GW (G₀W₀@PBE) gives the scandium niobium oxide ScNbO4 (P-4m2, #115) a theoretical direct band gap of 3.325 eV. Experimentally, ScNbO4 (monoclinic wolframite-type, P2/c) has a band gap of 4.8 eV (powder, UV-vis diffuse reflectance).
MEAM (force field) predicts that intermetallic MnFe2Ni3 (C2/m, #12) has a bulk modulus of 172 GPa.
PET-MAD-S 1.6 (machine-learned potential) gives ordered Hg0.5Zn0.5S (P63mc, #186) a heat of formation of -0.59 eV atom⁻¹.
PBE+D3(BJ) predicts that the calcium bismuth tin oxide CaBi2SnO6 (R-3, #148) (+1.5% biaxial strain parallel to (0001)) has a volume per atom of 15.7 Å^3/atom.
WC gives an ultrathin sheet of BiSbSeTe2 a heat of formation of -0.20 eV atom⁻¹.
WC predicts that the zirconium carbide ZrC (P63mc, #186) (remark: doubtful) has a DOS near EF (about ±0.2 eV) of 0.071 states/eV per atom.
DFT-PBE predicts that ordered Ge1.5Sn1.5N4 (P-6, #174) has a volume per atom of 14.7 Å^3/atom.
DFT-r2SCAN predicts that CHfSiTi (R3m, #160) (+4.5% biaxial strain parallel to (0001)) (remark: doubtful) has a strain energy per atom of 41.31 meV atom⁻¹.
DFT-PBE predicts that the magnesium copper titanium oxide MgCu2TiO4 (C2/m, #12) (+3% biaxial strain parallel to (100)) (remark: doubtful) has a reciprocal of the direction-averaged inverse hole effective mass of 3.490 m0.
HSE06@PBE predicts that ordered CdS0.5Se0.5 (Cm, #8) has a theoretical direct band gap of 1.585 eV.
GFN1-xTB (tight binding) gives MnP-type NiSi (Pnma) (+1% biaxial strain in the (001) plane) (remark: doubtful: it relaxed to a cell whose proportions differ from the given one's by over 8%) a strain energy per atom of 1.072 meV atom⁻¹ and a mean in-plane stress (negative in compression) of 1.220 GPa.
PET-MAD-S 1.6 (machine-learned potential) gives the iridium tungsten oxide IrWO5 (Amm2, #38) (-2% uniaxial deformation along [010]) a volume per atom of 12.8 Å^3/atom.
PBE+D3(BJ) gives the zirconium tungsten molybdenum sulfide Zr2WMoS8 (P3m1, #156) (1 GPa) a volume per atom of 18.9 Å^3/atom.
HSE06@PBE gives ordered AlP0.5As0.5 (R3m, #160) (1 GPa) a theoretical energy band gap of 2.07 eV.
DFT-PBEsol gives the tantalum rhenium molybdenum phosphide TaRe2Mo2P5 (Amm2, #38) a theoretical energy band gap of 0.00 eV.
DFT (LDA) predicts that intermetallic PtAu (Pm, #6) has a theoretical energy band gap of 0.00 eV. In experiments on Au0.5Pt0.5 (alloy), the band gap is 0 eV (metallic, no gap).
PBE+D3 predicts that α-GaN (+3% biaxial strain parallel to (0001)) has an average high-frequency dielectric constant of 6.041 and an orientationally averaged refractive index in the long-wavelength limit of 2.458. In experiments on unstrained GaN (P63mc), the electronic permittivity is 5.47 (from refractive index squared). In experiments on unstrained GaN (wurtzite, P63mc), the refractive index is 2.35 (at 1000 nm).
PET-MAD-S 1.6 (machine-learned potential) gives ordered In0.8Ga0.2N (R-3m, #166) a G_VRH of 89.93 GPa, a Young's modulus (Voigt–Reuss–Hill average) of 234.0 GPa, an elastic tensor component C11 of 330.5 GPa, an elastic tensor component C12 of 157.8 GPa, an elastic tensor component C13 of 98.37 GPa and an elastic tensor component C33 of 391.0 GPa.
PW91 predicts that the strontium titanium tin oxide Sr2TiSnO6 (Pmm2, #25) has a theoretical direct band gap of 2.906 eV.
DFT (LDA) predicts that ordered Mg0.5Zn0.5Cl2 (P-4m2, #115) (+1% uniaxial deformation along [110]) has a volume per atom of 22.0 Å^3/atom.
DFT-r2SCAN predicts that Na2OsBr6 (Fm-3m) has a volume per atom of 29.4 Å^3/atom.
WC predicts that the chromium vanadium oxide CrVO3 (R32, #155) (+2% biaxial strain parallel to (0001)) has a theoretical energy band gap of 0.00 eV.
MS2 gives A15 V3Si (Pm-3n) (on the lattice of V3Ge) (remark: doubtful: the average over energy may be far from the value at the Fermi level itself, and can even change the other way) a DOS near EF (about ±0.2 eV) of 1.514 states/eV per atom.
PBE+rVV10L+U gives ilmenite-type MnNiO3 a net magnetization of 0.20 μ_B/atom. As measured, MnNiO3 (R-3) has a saturation moment per atom of 0.152 μB (0 K).
DFT-PBE predicts that Fe (Fm-3m, #225) (remark: doubtful) has a bulk modulus of 286 GPa. In the lab, Fe (Im-3m) shows a bulk modulus of 168 GPa (293 K).
DFT-PBEsol predicts that the barium titanium oxide BaTiO3 (Pm, #6) (+1% biaxial strain parallel to (001)) has a volume per atom of 12.9 Å^3/atom. Experiment gives unstrained BaTiO3 (R3m) a volume of 12.83 Å³/atom (diffraction).
PBE+D3(BJ) gives AsSSb3Se3Te2 (Cm, #8) a ρ of 5.916 g/cm^3, a mean distance to the closest neighbouring atom of 2.643 angstrom, a cell parameter a of 14.36 angstrom, a b lattice parameter of 3.983 angstrom, a c lattice constant of 9.540 angstrom and a conventional-cell β of 97.31 deg.
PBE0 predicts that YPb2TaO6 (Amm2) (+4.5% uniaxial strain along [010], other dimensions held) has a theoretical direct band gap of 4.766 eV.
DFT-PBEsol predicts that orthorhombic LaScO3 (Pnma) (-1.5% uniaxial strain along [001]) has a volume per atom of 13.0 Å^3/atom. In experiments on unstrained LaScO3 (Pnma), the volume is 13.31 Å³/atom (diffraction).
PBE+D3(BJ) gives the hafnium tin chloride HfSnCl8 (P2, #3) (remark: doubtful) a CBM effective mass of 3.17 m0.
DFT-r2SCAN predicts that the sodium lithium niobium oxide Na3LiNb4O12 (C2, #5) (-1.5% biaxial strain parallel to (001)) (remark: doubtful) has a CBM effective mass of 2.93 m0.
DFT-r2SCAN gives elpasolite Cs2LiLaCl6 (Fm-3m) (+0.75% shear strain between [001] and [110]) a static relative permittivity of 10.0.